SrSiO3 (Pm-3m), Ir_{Si} defect, 12.5% Ir | DFT-r2SCAN | net spin magnetisation per cell 1 μB | highest spin magnetic moment among all atomic sites 0.431 μB
Ga5AlSb6 (Pm), neutral Al interstitial, 24-atom cell, from the pure elements | DFT-r2SCAN (remark: doubtful) | E_form 1.95 eV
PdNi4 (I4/mmm), (101) surface, 10.1 Å film | HISS | theoretical band gap 0.00 eV
IrSn2 (Fm-3m), Bi_{Sn} defect, 1 in 16 | vdW-DF3-opt2 | near-Fermi-level density of states (DOS, window half-width ≈ 0.4 eV) 0.440 states/eV per atom
PdIrTe3 (Cmc21), (110) surface, 8.0 Å film | DFT-HSE06 | theoretical band gap 0.00 eV
(11-20)-oriented SrNi2F6 surface (P-31m), 7.8 Å film | DFT-PBEsol | highest spin magnetic moment among all atomic sites 1.672 μB
(111)-oriented Hf6In2S surface (Fm-3m), 10.5 Å film | r2SCAN+D3(BJ) | work function Φ 4.11 eV
EuHg3, thin (0001)-oriented layer, about 8 Å thick, with La for the outermost Eu | DFT-PBEsol | avg. NN distance rNN 3.153 Å | thickness excluding van der Waals radii 5.244 Å | distance from a substituted site to the nearest host atom in the film 3.190 Å
(110)-oriented Pd2In surface (C2/m), 11.1 Å film | DFT-r2SCAN | surface energy γ 1.47 J/m^2
Sr3Mg9Zn2 (Immm), Mg_{Zn}^× defect, 42-atom cell | HSE12s | near-Fermi-level density of states (DOS, window half-width ≈ 0.4 eV) 0.512 states/eV per atom
(110)-oriented MoNi2Cu surface (P4/mmm), 7.3 Å film | SevenNet-0 (machine-learned potential) | surface energy γ 2.25 J/m^2
Lu4C3 (I-43d) | r2SCAN-L | hole conductivity effective mass (directional harmonic mean) 0.200 mₑ
(001)-oriented PbO2 surface (Pnma), 14.1 Å film | DFT-r2SCAN (remark: doubtful: the cells may differ in a second way, such as a distortion that only some of them made, so their differences needn't come from the stated change) | surface energy γ 1.09 J/m^2
(101)-oriented ScTa2Ga4 surface (I4/mmm), 12.6 Å film | r2SCAN-L (remark: doubtful: it includes the strain energy of another functional's geometry) | surface energy γ 1.52 J/m^2
Mg3Y2Cu (R-3m), V_{Y}^× defect, 24-atom cell | DFT-PBEsol | near-Fermi-level density of states (DOS, window half-width ≈ 0.4 eV) 0.918 states/eV per atom
Ti4In2C (I41/amd) | DFT-PBEsol | near-Fermi-level density of states (DOS, window half-width ≈ 0.4 eV) 0.771 states/eV per atom
LaTaN2O (Pmc21) | DFT-PBEsol | cell volume per atom 13.1 Å^3/atom
(100)-oriented SrCu2SiS4 surface (I-42m), 15.3 Å film | DFT-HSE06 | theoretical band gap 2.53 eV [experimental value: bulk SrCu2SiS4 (P3121): band gap = 3.04 eV (powder, 295 K, diffuse reflectance)]
(11-20)-oriented SrPdAs surface (P63/mmc), 8.5 Å film | DFT-r2SCAN | work function Φ 3.74 eV
PoBiBr (P3m1), freestanding sheet, 3 layers | HISS+SOC (remark: doubtful: the gap is so narrow that the bands may be crossed or inverted) | theoretical minimum direct band gap 0.067 eV
FeIr3 (P4/mmm) | DFT-HSE06 | near-Fermi-level density of states (DOS, window half-width ≈ 0.4 eV) 0.712 states/eV per atom | highest spin magnetic moment among all atomic sites 3.644 μB
(010)-oriented Bi3SbTe2 surface (C2/c), 7.0 Å film | DFT-r2SCAN | work function Φ 4.39 eV
Hf6GeAs2 (P31m), Zr substituting for Hf (12-fold site), 1 in 18 | r2SCAN+D3(BJ) | near-Fermi-level density of states (DOS, window half-width ≈ 0.4 eV) 0.396 states/eV per atom
(110)-oriented Al surface (I4/mmm), 16.0 Å film | DFT-PBEsol (remark: doubtful) | near-Fermi-level density of states (DOS, window half-width ≈ 0.2 eV) 0.416 states/eV per atom